Calculated properties

- Au5Ag (space group P4/mmm), on the lattice of Au5Cu: r²SCAN (remark: without LO-TO splitting) highest-frequency Γ mode without LO–TO splitting 179 cm-1
- LaSc2Ni (space group P4/mmm): HSE06 (remark: without LO-TO splitting) highest-frequency Γ mode without LO–TO splitting 242 cm-1
- 10H-SiC (space group P3m1), -0.5% uniaxial strain along [0001]: r²SCAN (remark: without LO-TO splitting) highest-frequency Γ mode without LO–TO splitting 973 cm-1; vs expt.: unstrained SiC (3-layer polytype, F-43m): highest zone-centre phonon = 795 cm⁻¹ (Raman)
- Sn4S5 (space group I4/m): MACE-MPA-0 (machine-learned potential) (remark: without LO-TO splitting) highest-frequency Γ mode without LO–TO splitting 185 cm-1
- MgPt2Al (space group P4/mmm), on the lattice of MgAu2Al: r²SCAN (remark: without LO-TO splitting) highest-frequency Γ mode without LO–TO splitting 255 cm-1
- Cd4Hg2STe5 (space group P3m1): PBEsol (remark: without LO-TO splitting) highest-frequency Γ mode without LO–TO splitting 260 cm-1
- NaLiTeO4 (space group I-4): MACE-MPA-0 (machine-learned potential) (remark: doubtful: it relaxed to a cell whose proportions differ from the given one's by over 8%; without LO-TO splitting) highest-frequency Γ mode without LO–TO splitting 736 cm-1
- LaSi2TaO8 (space group I-4): PBEsol (remark: without LO-TO splitting) highest-frequency Γ mode without LO–TO splitting 842 cm-1
- Lu3RhNi2 (space group P4/mmm): HSE12s (remark: without LO-TO splitting) highest-frequency Γ mode without LO–TO splitting 146 cm-1
- B3GaAs4 (space group P3m1), on the lattice of B3GaP4: PBEsol (remark: without LO-TO splitting) highest-frequency Γ mode without LO–TO splitting 782 cm-1
- SnZnTe2 (space group P3m1): r2SCAN+rVV10 (remark: without LO-TO splitting) highest-frequency Γ mode without LO–TO splitting 212 cm-1
- chalcopyrite BeSiN2 (space group I-42d), at 7.5 GPa: r²SCAN (remark: without LO-TO splitting) highest-frequency Γ mode without LO–TO splitting 930 cm-1
- PtPdNi2Si2 (space group P3m1): PET-OMat-S (machine-learned potential) (remark: without LO-TO splitting) highest-frequency Γ mode without LO–TO splitting 361 cm-1
- MgTaIrZn (space group F-43m): optB88-vdW (remark: without LO-TO splitting) highest-frequency Γ mode without LO–TO splitting 294 cm-1
- Hf2NbInC (space group P4/mmm): HSE06 (remark: without LO-TO splitting) highest-frequency Γ mode without LO–TO splitting 654 cm-1
- MgTiCu2 (space group Fm-3m): PET-OMAD-S (machine-learned potential) (remark: without LO-TO splitting) highest-frequency Γ mode without LO–TO splitting 304 cm-1